First-principles data

Within r2SCAN+D3(BJ), C4H9PO4Se (Pc) (at 2 GPa) is found to have a theoretical minimum direct energy gap of 3.782 eV.
Within r2SCAN+rVV10, thortveitite-type Mg₂As₂O₇ is found to have a theoretical minimum direct energy gap of 4.171 eV.
AuNa₄I₅ (R-3m, rhombohedral) was studied in GW (G0W0@r2SCAN), where its theoretical minimum direct energy gap equals 3.048 eV.
Sr₃BaS₄ (P4/mmm, tetragonal) was studied in r2SCAN meta-GGA, where its theoretical minimum direct energy gap equals 2.736 eV.
Zn3Se2Te (P31m) was studied in HSE06 hybrid DFT, where its theoretical minimum direct energy gap equals 1.935 eV.
Within GW (G0W0@PBE), SrKCO₃F (P-6m2, hexagonal) is found to have a theoretical minimum direct energy gap of 6.801 eV. In the lab, it shows an optical gap of 6.36 eV (single crystal, UV transmission cut-off wavelength).
Within HSE06 hybrid DFT, AgNa₅As₂S₈ (Pm, monoclinic) (+1.5% strain along the [010] axis, no transverse cell relaxation) is found to have a theoretical minimum direct energy gap of 2.945 eV.
Within HSE06 hybrid DFT, CsNaTeSe (P3m1) is found to have a theoretical minimum direct energy gap of 1.429 eV.
Within DFT-LDA, AgSbS₂ (Pnma, orthorhombic) (+1% biaxial strain parallel to (010)) is found to have a theoretical minimum direct energy gap of 1.017 eV. In the lab, unstrained AgSbS2 (miargyrite, monoclinic, Cc) shows a band gap of 1.72 eV (powder, diffuse reflectance spectroscopy).
Within rev-vdW-DF2, Ga₅In₃Se₅S₃ (P3m1, trigonal) (+0.75% biaxial strain parallel to (0001)) is found to have a theoretical minimum direct energy gap of 0.445 eV.
Within RS-DDH, CaB₂S₄ (I4/m, tetragonal) is found to have a theoretical minimum direct energy gap of 4.270 eV.
La₂GeI₂ (R-3m, rhombohedral) (under an applied pressure of 6 GPa) was studied in HSE06 hybrid DFT, where its theoretical minimum direct energy gap equals 0.421 eV.